Computed values

DFT-HSE06 run on Pb₂InI₅ in I4/mcm finished: theoretical energy gap = 2.4 eV
r2SCAN+rVV10 run on cubic ZrO₂ (111) surface in Fm3̄m finished: semilocal EA = 3.29 eV, E_vac − E_VBM (semilocal DFT) = 7.18 eV [experiment: ZrO2 (phase not stated): electron affinity = 2.5 eV]
DFT-r2SCAN run on MnIn₈Ga₇Al₁₆O₄₈ in C2 finished: E_f = -2.5 eV per atom
DFT-HSE06 run on SrErAuSe₃ in Cmcm (remark: 4f levels left out) finished: theoretical energy gap = 2.0 eV
DFT-r2SCAN run on La₅Sn₂Bi₂ in Cmce finished: E_f = -1.1 eV per atom
DFT-r2SCAN run on Sc₆NpO₁₂ in R3̄ finished: bulk modulus B = 170 GPa
DFT-r2SCAN run on TiV₂C₂ in Immm, dilute solid solution of chlorine finished: enthalpy of solution of Cl substituting for C = 1.58 eV, C-site substitutional solution enthalpy of Cl at solute saturation = 4.18 eV, misfit volume of substitutional chlorine on the carbon sublattice = 8.8 Å³
r2SCAN+U run on Y8MgNi3F32 in C2/m finished: shear modulus = 41 GPa, Young's modulus of elasticity = 108 GPa
r2SCAN+D4 run on ordered GeSe₀.₅S₀.₅ in Pmc2₁ finished: theoretical energy gap = 1.3 eV [experiment: GeSe0.5S0.5 (alloy, Pnma): band gap = 1.28 eV (optical absorption)]
DFT-r2SCAN run on Ag₂HgSe₂ in C2/m finished: net magnetization = 0.0 μB/atom
HSE06+D3 run on Cu₂ZnSiTeS₃ in P1 finished: V/N = 19 Å³ per atom
RPBE run on Fe₃Co (221) surface in P4/mmm finished: E_surf = 2.4 J/m2